DFT results

In5As4Sb (space group R3m), at 1.5 GPa; vdW-DF-C09; mean atomic volume 29 Å^3/atom
BiTeF (space group No. 156), uniaxially strained by +0.8% along [11-20]; r2SCAN+D3(BJ)-ATM+SOC; mean atomic volume 25 Å^3/atom
TlGeP (space group No. 156); GGA-PBEsol; mean atomic volume 26 Å^3/atom
Ga3P2Sb (space group I-4m2), at 1.5 GPa; GGA-PBEsol; mean atomic volume 22 Å^3/atom
Ag2ZnHfTe4 (space group I-42m); GGA-PBEsol; mean atomic volume 31 Å^3/atom
Mg2Al2Te4Se (space group P-3m1), -1% uniaxial strain along [1-100]; r2SCAN+rVV10; mean atomic volume 28 Å^3/atom
ZnSe (zinc monoselenide) (space group No. 160); r2SCAN meta-GGA; mean atomic volume 23 Å^3/atom [experimental value: ZnSe (F-43m): volume = 22.76 Å³/atom (diffraction)]
alpha-dimagnesium tricarbide; HSE06 hybrid DFT; mean atomic volume 13 Å^3/atom
Cd3HgS3Te (space group No. 160); r2SCAN meta-GGA; mean atomic volume 28 Å^3/atom
PdWTi2 (space group No. 123); N12; mean atomic volume 15 Å^3/atom
Mo8Si3Ge (space group No. 89); PET-MAD-S 1.6 (machine-learned potential); mean atomic volume 15 Å^3/atom
Bi3SbS4Te2 (space group No. 6); rVV10; mean atomic volume 29 Å^3/atom